MACE-MPA-0 (machine-learned potential) predicts that Y2Au2Te (space group Amm2) has a mean atomic volume of 27.0 Å3/atom.

GGA-PBEsol predicts that HfTi3C2N2 (space group P4/mmm) has a mean atomic volume of 10.2 Å3/atom.

GGA-PBEsol gives Au2CrO2 (space group P-3m1) a mean atomic volume of 12.8 Å3/atom.

r²SCAN gives Hf2TaNbGe2 (space group Immm) a mean atomic volume of 18.2 Å3/atom.

GGA-PBEsol gives CrTiWN3 (space group P3m1) a mean atomic volume of 9.2 Å3/atom.

Experimentally, Fe (Im-3m) has a volume of 11.73 Å³/atom (diffraction). PET-OMat-S (machine-learned potential) gives hcp Fe (space group P63/mmc) a mean atomic volume of 10.2 Å3/atom.

GGA-PBEsol predicts that RbMg4P2As (space group P4/mmm) has a mean atomic volume of 24.6 Å3/atom.

BEEF-vdW predicts that LaYRu2Co2B4 (space group C222) (+1.5% strain applied along the [100] axis) has a mean atomic volume of 14.1 Å3/atom.

PET-MAD-S 1.6 (machine-learned potential) predicts that LaPdSi (space group P-6m2) (+1.2% strain applied along the [1-100] axis) has a mean atomic volume of 22.3 Å3/atom.

MACE-MPA-0 (machine-learned potential) gives Pt3In4 (space group R-3m) a mean atomic volume of 20.0 Å3/atom.

r²SCAN predicts that PdAuAgIn (space group I-4m2) (-1.2% (100) biaxial strain) has a mean atomic volume of 17.3 Å3/atom.

r²SCAN predicts that Mg2HgZn2S5 (space group I-4m2) (at 1.5 GPa) has a mean atomic volume of 21.5 Å3/atom.

r²SCAN gives CsLiS2 (space group Imm2) (remark: doubtful: it relaxed to a cell whose proportions differ from the given one's by over 8%) a mean atomic volume of 37.0 Å3/atom.

SevenNet-l3i5 (machine-learned potential) gives Ta2Nb4MoW5 (space group Cm) a mean atomic volume of 17.1 Å3/atom.

TM gives KTlInTaSe4 (space group I222) a mean atomic volume of 29.7 Å3/atom.

DFT-LDA gives LaAu5 (space group F-43m) a mean atomic volume of 19.2 Å3/atom.